First-principles data

formula; symmetry; case; method; remark; result; experimental value
Ag4 Al5 Cu1; P-6m2; -; DFT-PBEsol; -; "cell parameter a 2.898 Å; lattice constant c 21.51 Å; D_calc 6.688 g/cm3; mean nearest-neighbour (NN) spacing 2.703 Å; minimum first-shell distance around Ag 2.766 Å; longest center-to-vertex distance in the Ag coordination polyhedron 2.898 Å"; -
rock-salt LuS; Fm-3m; -; rSCAN; -; average volume per atom 19.3 Å3/atom; volume = 18.85 Å³/atom (diffraction)
Ge1 O6 Si1 Ti1; P2; -1% uniaxial strain parallel to [010]; DFT-r2SCAN; doubtful; directional harmonic mean hole mass ⟨1/m_h*⟩⁻¹ 2.659 mₑ; -
Nb2 Se1 Te3; -; nanosheet, +0.8% uniaxial strain along the shortest lattice vector; DFT (LDA); -; work function φ 5.31 eV; -